Simulation summary

[r2SCAN] CoNi5 in Cmmm: magnetization M = 0.90 μB/atom
[TM] GeSe in P63mc: calculated minimum direct band gap = 1.279 eV [expt.: GeSe (Pnma): smallest direct gap 1.15 eV (single crystal, room-temperature absorption)]
[PBEsol] B5AlN4Sb2 in R3: heat of formation = -0.10 eV per atom
[PET-OMat-S (machine-learned potential)] Pt2Ge3 in P63/mmc (remark: without LO-TO splitting): highest phonon wavenumber at q = 0 (without LO–TO splitting) = 197 cm⁻¹
[rVV10] C2H5N3S3 in Cc: m_h* (harmonic average over directions) = 3.201 m_0, isotropic shear modulus μ (Hill approximation) = 5.79 GPa, Young's modulus E in the Hill approximation = 15.61 GPa, VRH Poisson's ratio = 0.347
[HSE06] Co2PdPtNi5 in P1 (remark: doubtful: the cells may be in different spin or electronic states, so their differences needn't come from the stated change): DOS near E_F (about ±0.4 eV) = 0.300 states/eV per atom, spin polarisation near the Fermi level = -33.99 %, maximum local spin moment = 2.276 μ_B
[EV93] Cr5Fe in Cmmm: calculated E_g = 0.00 eV
[PBEsol] Sc2Pt8P in P4/mmm, at 3 GPa: DOS near E_F (about ±0.4 eV) = 0.377 states/eV per atom